LuNi2B2C (space group #139)
functional: optB88-vdW
V/N: 11 Å^3/atom

WMoN2 (space group P63/mmc)
functional: GGA-PBE
V/N: 10 Å^3/atom

HfTi4NbC6 (space group #156)
functional: GGA-PBEsol
V/N: 10 Å^3/atom

Rb6BiAs (space group #123), 6 GPa
functional: GGA-PBE
V/N: 33 Å^3/atom

Ho2MnSe4 (space group #122)
functional: GGA-PBE
V/N: 28 Å^3/atom

GaAlO3 (space group #146)
functional: PET-OMat-S (machine-learned potential)
V/N: 10 Å^3/atom

ScFeGe (space group #189)
functional: PET-OMat-S (machine-learned potential)
V/N: 16 Å^3/atom

Al2InGaO6 (space group R3), +2% biaxial strain in the (0001) plane
functional: SevenNet-0 (machine-learned potential)
V/N: 10 Å^3/atom

TiAg (space group #129)
functional: GGA-PBEsol
V/N: 16 Å^3/atom
observed: TiAg (P4/mmm): volume = 17.17 Å³/atom (diffraction)

Hg3PO4I (space group P213)
functional: GGA-PBEsol
V/N: 17 Å^3/atom

In3GaAs4 (space group #156)
functional: r²SCAN
V/N: 27 Å^3/atom

Cs2LiSbI6 (space group #225)
functional: r²SCAN
V/N: 43 Å^3/atom

InAlO3 (space group #155)
functional: GGA-PBE
V/N: 11 Å^3/atom

Ni (space group #225)
functional: GGA-PBE
V/N: 11 Å^3/atom
observed: volume = 10.94 Å³/atom (diffraction)

CaYPS (space group #123), under biaxial strain of -0.8% in the (100) plane
functional: MACE-MPA-0 (machine-learned potential)
V/N: 23 Å^3/atom

Be3MgO4 (space group #121)
functional: GGA-PBE
V/N: 8 Å^3/atom